[RPBE] GeTe, free-standing 2D crystal, -1.5% biaxial strain in its plane: ionization potential = 4.08 eV
[DFT (PBE)] AlB2-type VB2 (space group P6/mmm), -2% biaxial strain in the (0001) plane: calculated band gap = 0.00 eV [observed: unstrained VB2 (P6/mmm): band gap = 0 eV (a metal, no gap)]
[DFT (PBEsol)] CoAg2Al (space group P3m1), +1.5% uniaxial strain along [11-20]: volume = 14.6 Å³ per atom
[DFT (PBE)] rhombohedral Al4C3: mean electron effective mass = 0.35 electron masses
[r2SCAN meta-GGA] SrCaRu2O6 (space group P4/mmm) (remark: doubtful): density of states within about 0.2 eV of the Fermi level = 0.219 states/eV per atom, largest spin moment on one atom = 1.109 μB
[PBE+D4] ordered In0.2Ga0.6Al0.2Sb (space group Imm2), -1.2% biaxial strain in the (001) plane: mean in-plane stress, positive in tension = -0.963 GPa
[rSCAN] NiAs-type MnSb: density of states within about 0.2 eV of the Fermi level = 0.407 states/eV per atom, mean Fermi velocity = 5.765 10⁵ m/s, spin polarisation near the Fermi level = 3.60 %, largest spin moment on one atom = 3.841 μB [observed: ordered moment = 3.3 μB (NiAs type, powder, for Mn, 293 K, magnetic form factor extrapolated to zero scattering vector, neutron diffraction)]
[DFT (PBEsol)] TiGeO4 (space group Cmmm), +1% biaxial strain in the (010) plane: lattice constant a = 6.463 Å, lattice constant b = 6.412 Å, lattice constant c = 2.925 Å, density = 5.054 g/cm³, mean distance to the nearest neighbour = 1.925 Å, shortest distance from O to its first shell of neighbours = 1.905 Å
[DFT-LDA] ZnAl (space group R-3m), +3% biaxial strain in the (0001) plane: volume = 15.1 Å³ per atom
[DFT (PBEsol)] ordered W0.5Mo0.5 (space group Amm2), -1.5% uniaxial strain along [010]: longest distance from W to its first shell of neighbours = 2.721 Å, mean transverse strain = 0.416 %
[WC] Ti2CoAl3 (space group P4mm), at 7.5 GPa: density of states within about 0.2 eV of the Fermi level = 0.754 states/eV per atom
[CHGNet 0.3.0 (machine-learned potential)] SrAg2Hg (space group Cmcm): volume = 25.2 Å³ per atom
[optB86b-vdW] ordered Hf0.5Ti0.5O2 (space group I41md): calculated band gap = 2.32 eV [observed: Hf0.5Ti0.5O2 (orthorhombic, Pbcn): optical gap = 3.42 eV (film, annealed, indirect allowed transition, XPS Hf:Ti 0.38:0.62, optical absorption)]
[HSE06 hybrid DFT] WS2, sheet, on the lattice of WSe2: electron affinity = 4.55 eV
[HSE06@PBE] zinc-blende BP: calculated smallest direct gap = 4.298 eV [observed: BP (F-43m): smallest direct gap = 4.25 eV (film, photo- and electroreflectance)]
[r2SCAN meta-GGA] GeZr2O6 (space group Immm), on the lattice of HfZr2O6: calculated band gap = 1.11 eV